Simulation summary

tetragonal gallium tantalum oxide GaTaO4 [I41md] was studied in Slack's formula on r2SCAN's elastic constants, where its lattice thermal conductivity at 300 K by Slack's formula equals 12.1 W/(m K).
Within Slack's formula on r2SCAN+rVV10's elastic constants, orthorhombic CsAsSeS5 [Pmn21] is found to have a lattice thermal conductivity at 300 K by Slack's formula of 0.1 W/(m K).
tetragonal bismuth vanadium oxide BiVO4 [I41/acd] was studied in Slack's formula on r2SCAN's elastic constants, where its lattice thermal conductivity at 300 K by Slack's formula equals 0.6 W/(m K). In the lab, BiVO4 (C2/c) shows a thermal conductivity of 1.74 W/(m K) (polycrystal, 96% dense, 295 K, laser flash diffusivity with DSC heat capacity).
X1-Lu2SiO5 was studied in Slack's formula on r2SCAN+rVV10's elastic constants, where its lattice thermal conductivity at 300 K by Slack's formula equals 2.0 W/(m K). Experiment gives Lu2SiO5 (monoclinic, C2/c) a thermal conductivity of 4.9 W/(m K) (single crystal, 303 K, undoped).
orthorhombic CuGaSeS [I212121] was studied in Slack's formula on r2SCAN's elastic constants, where its lattice thermal conductivity at 300 K by Slack's formula equals 4.5 W/(m K).
Within Slack's formula on r2SCAN's elastic constants, rhombohedral Ca2Sn3GeP4 [R-3m] is found to have a lattice thermal conductivity at 300 K by Slack's formula of 5.4 W/(m K).
triclinic CrZr31O15N33 [P1] was studied in Slack's formula on r2SCAN's elastic constants, where its lattice thermal conductivity at 300 K by Slack's formula equals 3.6 W/(m K).
orthorhombic Zn2As2O7 [Fdd2] was studied in Slack's formula on r2SCAN's elastic constants, where its lattice thermal conductivity at 300 K by Slack's formula equals 2.1 W/(m K).